Simulation summary

crystal & symmetry & theory & volume [Å³/atom] & experiment \\
\hline
Hf6CrPb2 & P-62m & PET-OMat-S (machine-learned potential) & 21.8 & - \\
Ta2Nb4Al7 & R-3m & DFT (PBEsol) & 16.1 & - \\
La2ZnCd2Ga2 & Cm & DFT (PBEsol) & 22.7 & - \\
Ba2HfNbO6 & Fm-3m & MACE-MPA-0 (machine-learned potential) & 14.7 & - \\
Au2Ag & Pnma & vdW-DF-C09 & 17.2 & - \\
D019 Co3Pt & P6_3/mmc & DFT (PBEsol) & 11.7 & - \\
RhTeS2 & R-3m & MACE-MPA-0 (machine-learned potential) & 22.1 & - \\
Cu3Au-type TiPt3 & - & DFT (PBEsol) & 14.8 & volume = 14.80 Å³/atom (diffraction) \\
Pd9SnPb2 & P-3m1 & AM05 & 16.2 & - \\
MnFe2Pt8 & C2/m & DFT (PBEsol) & 14.3 & - \\
Sn3Si6C & Imm2 & r2SCAN+D3(BJ) & 21.5 & - \\
Ag4Al7 & C2/m & DFT (PBEsol) & 16.2 & - \\